Within DFT-r2SCAN, B2In3NP4 [No. 160] is found to have a formation energy of 0.1 eV per atom.
Within DFT-r2SCAN, CaHfLa2O6 [No. 146] (remark: without LO-TO splitting) is found to have a highest zone-center phonon of 667 cm⁻¹.
Ca2O7P2 [No. 12] was studied in HISS, where its volume equals 13 Å³ per atom. In the lab, Ca2O7P2 (P41) shows a volume of 12.27 Å³/atom (diffraction).
HfSnPtSe6 [R3] (+1.2% biaxial strain in the (0001) plane) was studied in r2SCAN+D3(BJ), where its energy relative to the unstrained cell equals 2.639 meV/atom and its mean in-plane stress, positive in tension equals 1.405 GPa.
Within WC, Mg4S2SeTe [No. 38] is found to have a calculated band gap of 1.5 eV.
AlCuTa [No. 129] was studied in DFT-r2SCAN, where its volume equals 15 Å³ per atom.
Within PET-OMat-S (machine-learned potential), Ni2SrZr [No. 123] is found to have an elastic constant C44 of 19.04 GPa, a Poisson's ratio (Hill average) of 0.305, a longitudinal speed of sound in a polycrystal of 4.203 km/s, a transverse speed of sound in a polycrystal of 2.226 km/s and an elastic Debye temperature of 273.2 K.
Within rMS-RPBEl, Al5Cu [No. 123] is found to have a calculated band gap of 0.0 eV.
magnesite (CMgO3) was studied in DFT-HSE06, where its calculated band gap equals 7.1 eV.
MgSe2Sn4Te3 [No. 160] (on the lattice of Pb4MgSe2Te3) was studied in HISS, where its calculated band gap equals 0.5 eV.
Within MACE-MPA-0 (machine-learned potential), Cd6SeTe5 [No. 8] (+2.25% biaxial strain in the (010) plane, other dimensions held) (remark: without LO-TO splitting) is found to have a highest zone-center phonon of 150 cm⁻¹.
Within DFT-PBEsol, Ti3MoGe2 [P4/mmm] (remark: doubtful: differences from other cells or methods may come from unequal k-meshes, smearings or other settings) is found to have a resistivity from phonons at 300 K (in the basal plane) of 83.45 μΩ cm, a resistivity from phonons at 300 K (along c) of 48.04 μΩ cm, an electron-phonon coupling constant λ of 0.596 and an electrons' mean free path at 300 K of 2.506 nm.